Calculated properties

Within PBE, orthorhombic SrPbHfTiO$_{6}$ (Pmmm) is found to have a cell volume per atom of 13.3 A^3/atom.
Within PET-OMat-S (machine-learned potential), CaF2 (Fm-3m) is found to have a cell volume per atom of 14.0 A^3/atom. In experiments on it, the volume is 13.58 Å³/atom (diffraction).
monoclinic PtCu$_{2}$ (C2/m) was studied in PBE, where its cell volume per atom equals 13.3 A^3/atom.
ScGaN2 (R-3m) was studied in MACE-MPA-0 (machine-learned potential), where its cell volume per atom equals 10.5 A^3/atom.
rhombohedral GaAlNSb (R3m) (at a pressure of 4 GPa) was studied in LDA, where its cell volume per atom equals 16.8 A^3/atom.
NbMoSe4 (P-6m2) (-2.4% biaxial strain in the (0001) plane) was studied in rev-vdW-DF2, where its cell volume per atom equals 20.4 A^3/atom.
Within r²SCAN, monoclinic Ge$_{5}$SnN$_{8}$ (Pm) (biaxial ε$_{∥}$ = +0.5%, (100) plane) is found to have a cell volume per atom of 13.1 A^3/atom.
Within MACE-MPA-0 (machine-learned potential), orthorhombic HfZrSnSiSe$_{8}$ (Pmmm) is found to have a cell volume per atom of 25.8 A^3/atom.
ε-iron monosilicide was studied in PBE, where its cell volume per atom equals 11.1 A^3/atom.
Within PBEsol, fcc calcium (at a pressure of 1 GPa) is found to have a cell volume per atom of 38.5 A^3/atom. As measured, Ca (Fm-3m) at ambient pressure has a volume of 43.34 Å³/atom (diffraction).
Within PET-OMat-S (machine-learned potential), orthorhombic KEuPd$_{5}$Cu$_{5}$ (Cmm2) is found to have a cell volume per atom of 17.4 A^3/atom.
trigonal WSiC$_{2}$ (P3m1) was studied in PBEsol, where its cell volume per atom equals 11.5 A^3/atom.
monoclinic titanium orthosilicate (P2) (uniaxial strain ε = -2.4% along [010]) was studied in rigid-ion Morse (force field), where its cell volume per atom equals 16.1 A^3/atom.
monoclinic Zn$_{2}$Sn$_{2}$P$_{3}$As (C2) (biaxial ε$_{∥}$ = -1%, (010) plane) was studied in PBE, where its cell volume per atom equals 24.0 A^3/atom.
Within rev-vdW-DF2, cubic potassium niobate (Pm$\bar{3}$m) is found to have a cell volume per atom of 13.0 A^3/atom. Measurements on KNbO3 (P4mm) find a volume of 12.98 Å³/atom (diffraction).
trigonal PbSn$_{2}$C$_{3}$ (P3m1) was studied in PET-OMat-S (machine-learned potential), where its cell volume per atom equals 17.2 A^3/atom.
Within PBEsol, Sr2FeO3Cl (P4/nmm) (no spin) is found to have a cell volume per atom of 14.7 A^3/atom. As measured, Sr2FeO3Cl (P4/nmm) has a volume of 15.72 Å³/atom (diffraction).
CuAu-type InGaAs$_{2}$ (at a pressure of 3 GPa) was studied in PET-MAD-S 1.6 (machine-learned potential), where its cell volume per atom equals 24.4 A^3/atom.
vanadium dioxide(B) (biaxial ε$_{∥}$ = +2%, (100) plane) was studied in MACE-MPA-0 (machine-learned potential), where its cell volume per atom equals 12.3 A^3/atom. When unstrained VO2 (C2/m) is measured, the volume is 11.42 Å³/atom (diffraction).
tetragonal CdZnTe$_{2}$ (P$\bar{4}$m2) was studied in PET-OMat-S+D3(BJ) (machine-learned potential), where its cell volume per atom equals 31.3 A^3/atom.
monoclinic Pb4SSeTe2 (C2/m) was studied in rev-vdW-DF2, where its cell volume per atom equals 32.4 A^3/atom.
Within PBE, γ-molybdenum monocarbide is found to have a cell volume per atom of 10.5 A^3/atom.
Within PBE, tetragonal Sr$_{2}$NiCoO$_{6}$ (P4/mmm) (biaxial ε$_{∥}$ = -1.2%, (100) plane) is found to have a cell volume per atom of 11.3 A^3/atom.
tetragonal Na$_{5}$PF$_{2}$ (P4/mmm) (at a pressure of 12 GPa) was studied in PBE+D3(BJ), where its cell volume per atom equals 14.7 A^3/atom.
Within PBEsol, orthorhombic KGaOSe (Pmm2) is found to have a cell volume per atom of 22.0 A^3/atom.
orthorhombic HfSnSe$_{4}$ (Imma) was studied in PET-OMAD-S (machine-learned potential), where its cell volume per atom equals 25.6 A^3/atom.
orthorhombic InAlPAs (Pmm2) (uniaxial strain ε = -2% along [100]) was studied in PET-MAD-S 1.6 (machine-learned potential), where its cell volume per atom equals 24.0 A^3/atom.
monoclinic WMo$_{7}$N$_{8}$ (P2/m) (biaxial ε$_{∥}$ = +0.5%, (100) plane) was studied in PBE, where its cell volume per atom equals 10.2 A^3/atom.
monoclinic tungsten trioxide (P2$_{1}$/c) (biaxial ε$_{∥}$ = +4.5%, (001) plane) was studied in PET-OMat-S (machine-learned potential), where its cell volume per atom equals 15.4 A^3/atom. Experimentally, unstrained WO3 (P21/c) has a volume of 13.24 Å³/atom (diffraction).
Within Stillinger-Weber (force field), trigonal Zn$_{3}$S$_{2}$Se (P3m1) (P3m1 atomic arrangement with 17% mixed pairs) is found to have a cell volume per atom of 20.8 A^3/atom.
Within MACE-MPA-0 (machine-learned potential), tetragonal YTiSi (P4/nmm) is found to have a cell volume per atom of 20.3 A^3/atom.
Within PET-OMat-S (machine-learned potential), wurtzite ZnO (P63mc) (-0.5% uniaxial strain along [0001]) is found to have a cell volume per atom of 12.4 A^3/atom. As measured, unstrained ZnO (P63mc) has a volume of 11.90 Å³/atom (293 K, diffraction).